Calculated properties

formula & symmetry & case & theory & remark & result & observed \\
\hline
In2GaAlO6 & Cm, #8 & under biaxial strain of +3% in the (001) plane & HSE06+D4 & - & calculated smallest direct gap 2.731 eV & - \\
C54 TiGe2 & Fddd & - & PBEsol & - & longest distance from Ti to its first shell of neighbours 2.880 Å & - \\
Li3Ge & Fm-3m, #225 & - & PBEsol & doubtful & volume 14.6 Å³ per atom & - \\
rhombohedral molybdenum disulphide & - & uniaxial strain ∥ [11-20]: +3.6%, transverse dimensions constant & PET-OMat-S+D3(BJ) (machine-learned potential) & - & energy relative to the unstrained cell 13.48 meV/atom; uniaxial stress, positive in tension 6.751 GPa & - \\
Hf2MoCN2 & P3m1, #156 & - & LAK & - & density of states within about 0.2 eV of the Fermi level 0.350 states/eV per atom & - \\
ordered Sn0.25Si0.75C & P3m1, #156 & under biaxial strain of +1.5% in the (0001) plane & PBE & - & lattice constant a 3.265 Å; lattice constant c 10.58 Å; density 4.269 g/cm³; mean distance to the nearest neighbour 1.925 Å; shortest distance from Si to its first shell of neighbours 1.864 Å; longest distance from Si to its first shell of neighbours 1.981 Å & - \\
DyCr2C2 & C2/c, #15 & - & PBE & - & lattice constant a 8.820 Å; lattice constant b 5.540 Å; lattice constant c 6.300 Å; β of the conventional cell 128.2 ° & - \\
Ba3HfTi2O9 & Cmmm, #65 & +2% strain applied along the [100] axis & PBE & - & longest distance from Hf to its first shell of neighbours 2.122 Å; mean transverse strain -0.429 % & - \\
sodium lutetium sulfide (NaLuS2) & R-3m, #166 & +3% strain applied along the [1-100] axis & PET-MAD-S 1.6+D3(BJ) (machine-learned potential) & - & volume 21.4 Å³ per atom & unstrained NaLuS2 (R-3m): volume 21.49 Å³/atom (293 K, diffraction) \\
bcc indium & - & +1% strain applied along the [111] axis & PBE & - & density of states within about 0.2 eV of the Fermi level 0.469 states/eV per atom; mean Fermi velocity 14.51 10⁵ m/s; energy relative to the unstrained cell 0.124 meV/atom; uniaxial stress, positive in tension 0.224 GPa & - \\
AuCuCd2Pb2 & F222, #22 & - & SevenNet-l3i5 (machine-learned potential) & - & formation energy -0.03 eV per atom & - \\
brunogeierite (GeFe2O4) & - & under biaxial strain of -1.2% in the (110) plane & MACE-MPA-0 (machine-learned potential) & - & volume 11.1 Å³ per atom & unstrained GeFe2O4 (Fd-3m): volume 10.63 Å³/atom (diffraction) \\
MnPtSb & P-43m, #215 & - & SCAN & doubtful: it includes the strain energy of another functional's geometry & energy relative to the F-43m order 267.8 meV/atom & - \\
Pt2Si3 & P63/mmc, #194 & - & PET-OMAD-S (machine-learned potential) & - & formation energy -0.58 eV per atom & - \\
AgCd & Pm-3m, #221 & - & PBEsol & without LO-TO splitting & highest zone-center phonon frequency 139 cm⁻¹ & - \\
In3GaSe3S & - & 2D sheet, both in-plane lattice constants changed by +0.75% & PBE & - & electron affinity 4.38 eV & - \\
TaTi3Si2Ge2 & Pmmm, #47 & - & LDA & - & density of states within about 0.2 eV of the Fermi level 0.625 states/eV per atom & - \\
Ga2Al5P2As5 & R3m, #160 & -1.5% strain applied along the [1-100] axis & PBE & - & lattice constant a 3.970 Å; lattice constant c 68.90 Å; density 3.729 g/cm³; mean distance to the nearest neighbour 2.431 Å; shortest distance from Al to its first shell of neighbours 2.387 Å; longest distance from Al to its first shell of neighbours 2.480 Å & - \\
Ru3SiGe4 & P3m1 & -0.75% biaxial strain in the (0001) plane & SCAN & - & calculated band gap 0.00 eV & - \\
YSc2N3 & C2/m & +0.5% biaxial strain in the (001) plane & PBE & - & volume 12.7 Å³ per atom & - \\
In3GaTeSe3 & P3m1, #156 & +1% strain applied along the [0001] axis & PBE+D3(BJ) & - & volume 29.9 Å³ per atom & - \\
LiMg2Ag & Fm-3m, #225 & uniaxial strain ∥ [111]: +1.5%, transverse dimensions constant & PBEsol & - & density of states within about 0.2 eV of the Fermi level 0.336 states/eV per atom; mean Fermi velocity 10.43 10⁵ m/s; energy relative to the unstrained cell 1.225 meV/atom; uniaxial stress, positive in tension 1.543 GPa & - \\
2H-copper gallium oxide & P63/mmc, #194 & under biaxial strain of +0.8% in the (0001) plane & HSE06+D3(BJ) & - & calculated smallest direct gap 3.474 eV & CuGaO2 (Pna21): optical gap 1.47 eV (at an unstated temperature, by diffuse reflectance, on a powder) \\
ordered Hf0.5Ti0.5O2 & P-4m2, #115 & at p = 20 GPa & PBE & - & volume 9.7 Å³ per atom & - \\